## Ga₃Nb₅ (I4/mcm, tetragonal)
vdW-DF2 results
atomic volume: 18 Å³/atom
lab value: volume = 16.78 Å³/atom (diffraction)

## InPS₄ (I4̄, tetragonal)
revTPSS results
atomic volume: 25 Å³/atom
lab value: volume = 23.87 Å³/atom (diffraction)

## Bi4O3(BO3)2 (P21/c)
DFT-PBEsol results
atomic volume: 13 Å³/atom
lab value: volume = 13.55 Å³/atom (diffraction)

## CsCl-type TmAu (Pm-3m)
PBE+D3 results
atomic volume: 22 Å³/atom
lab value: volume = 21.73 Å³/atom (diffraction)

## CrF₂ (P2₁/c, monoclinic)
RPBE results
atomic volume: 16 Å³/atom
lab value: volume = 12.96 Å³/atom (diffraction)

## V₅Si₃ (I4/mcm, tetragonal)
DFT-PBEsol results
atomic volume: 13 Å³/atom
lab value: volume = 13.21 Å³/atom (diffraction)

## CdSb (Pbca, orthorhombic)
OFR2 results
atomic volume: 28 Å³/atom
lab value: volume = 28.46 Å³/atom (diffraction)

## delafossite InAgO₂
optB86b-vdW results
atomic volume: 15 Å³/atom
lab value: volume = 14.63 Å³/atom (diffraction)

## CsCl-type AlSc
MS2 results
atomic volume: 19 Å³/atom

## bismuthinite (Bi2S3) (Pnma)
r2SCAN+D4 results
atomic volume: 25 Å³/atom
lab value: volume = 25.36 Å³/atom (diffraction)

## perovskite YTiO3 (Pnma)
DFT-PBEsol results
atomic volume: 11 Å³/atom
lab value: volume = 11.47 Å³/atom (127 K, diffraction)

## K₂SO₄ (Pnma, orthorhombic)
r2SCAN+D3 results
atomic volume: 15 Å³/atom
lab value: volume = 15.50 Å³/atom (diffraction)

## Pt₃Ta (P2₁/m, monoclinic)
AM05 results
atomic volume: 15 Å³/atom
lab value: volume = 15.35 Å³/atom (diffraction)

## zircon-type VBiO₄
vdW-DF2 results
atomic volume: 15 Å³/atom
lab value: volume = 14.63 Å³/atom (diffraction)

## In₆S₇ (P2₁/m, monoclinic)
BEEF-vdW results
atomic volume: 25 Å³/atom
lab value: volume = 22.86 Å³/atom (diffraction)

## CuLaOS (P4/nmm, tetragonal)
HSE06+D3 results
atomic volume: 16 Å³/atom
lab value: volume = 17.00 Å³/atom (diffraction)